DFT results

Within HSE06 hybrid DFT, Fr3CuAg2Sb2 (C2/m) is found to have a calculated band gap E_g of 1.72 eV.
Within HSE06 hybrid DFT, NaZrPO5 (C2/c) is found to have a calculated band gap E_g of 5.90 eV.
CuNbS3 (R-3) was studied in HSE06 hybrid DFT, where its calculated band gap E_g equals 0.85 eV.
Within HSE06 hybrid DFT, MoCr4Al (F-43m) (-0.75% uniaxial strain along [110]) is found to have a calculated band gap E_g of 0.00 eV.
W2S3Se (Cm) (under biaxial strain of +2.4% in the (100) plane) was studied in HSE06@PBE, where its calculated band gap E_g equals 1.07 eV.
Within r2SCAN meta-GGA, Mg2Sc6O (Fm-3m) (at 3 GPa) is found to have a calculated band gap E_g of 0.00 eV.
Within GW (G0W0 from PBE), GaAl3B2N6 (P3m1) (at 10 GPa) is found to have a calculated band gap E_g of 5.10 eV.
Gd3In3Si (Imm2) was studied in mBEEF, where its calculated band gap E_g equals 0.00 eV.
In2AlB2N5 (Cm) was studied in r2SCAN-L, where its calculated band gap E_g equals 1.29 eV.
Within r2SCAN meta-GGA, Hf2N2Se (P-3m1) is found to have a calculated band gap E_g of 0.92 eV.
Within HSE06 hybrid DFT, AgIn3As2Te2 (P-4m2) ([001], [100] shear strain component = +2.25%) (remark: doubtful: the gap is so narrow that the bands may be crossed or inverted) is found to have a calculated band gap E_g of 0.11 eV.
Ta3NbW2Ag2 (Pmm2) (external pressure of 3 GPa) was studied in MVS, where its calculated band gap E_g equals 0.00 eV.
CdSnCl6 (P312) was studied in PBEsol+U+SOC, where its calculated band gap E_g equals 1.46 eV.
AgCrP2S6 (P2/c) was studied in HSE03 (remark: not the ground state), where its calculated band gap E_g equals 1.86 eV. Experiment gives it an optical gap of 1.32 eV (300 K, absorption onset from transmission and reflection).
Within GGA-PBEsol, Sr2InBi5 (I4/mmm) (started as I4/mmm) is found to have a calculated band gap E_g of 0.00 eV.
Within LC-ωPBE, BiAsO4 (I41/amd) is found to have a calculated band gap E_g of 10.00 eV.
Within GGA-PBEsol, CaNiAl4Ge2 (R-3m) (on the lattice of CaAuAl4Ge2) is found to have a calculated band gap E_g of 0.00 eV.
Within HSE06 hybrid DFT, Ca3N2 (C2/m) is found to have a calculated band gap E_g of 2.40 eV. In the lab, Ca3N2 (α, anti-bixbyite, Ia-3) shows a band gap of 1.55 eV.
Hf2TiWC4 (C2/m) was studied in LDA (VWN), where its calculated band gap E_g equals 0.00 eV.
Within HSE12s, TiMnTe4 (P-3m1) is found to have a calculated band gap E_g of 0.00 eV.
TaSn4S8Se2 (P3m1) was studied in rev-vdW-DF2, where its calculated band gap E_g equals 0.00 eV.
YCrPt6 (P4/mmm) was studied in HSE06 hybrid DFT, where its calculated band gap E_g equals 0.00 eV.
Li2AgAuP4 (P1) was studied in HSE06 hybrid DFT, where its calculated band gap E_g equals 0.67 eV.
Within HSEsol, Mo3WO12 (Cm) is found to have a calculated band gap E_g of 2.92 eV.
AlN (Fm-3m) (-1.5% uniaxial deformation along [001]) was studied in r2SCAN meta-GGA, where its calculated band gap E_g equals 5.46 eV. In experiments on unstrained AlN (adamantine, P63mc), the band gap is 6.2 eV (300 K).
Within HSE06+D3, C4H4N8 (P21/c) is found to have a calculated band gap E_g of 3.59 eV.
Rh2Al2Sn (P-3m1) was studied in vdW-DF3-opt1, where its calculated band gap E_g equals 0.00 eV.
CuSn2 (Fm-3m) (in the IrSn2 lattice) was studied in HSE12s, where its calculated band gap E_g equals 0.00 eV.
Within HSE06 hybrid DFT, Ta (Im-3m) ((111) plane strained biaxially by +1%, remaining dimensions unchanged) is found to have a calculated band gap E_g of 0.00 eV. In the lab, unstrained Ta (Im-3m) shows a band gap of 0 eV (a metal, no gap).
Within HSE06 hybrid DFT, CsAuZnSe2 (Cmme) is found to have a calculated band gap E_g of 2.73 eV.
Within MGGAC, Ga4In4As6BiSb (Pm) is found to have a calculated band gap E_g of 0.00 eV.
SnSe2 (P21/c) was studied in HSE06+D3, where its calculated band gap E_g equals 2.28 eV. When SnSe2 (1T layered hexagonal (trigonal), P-3m1) is measured, the band gap is 1.0 eV (optical absorption).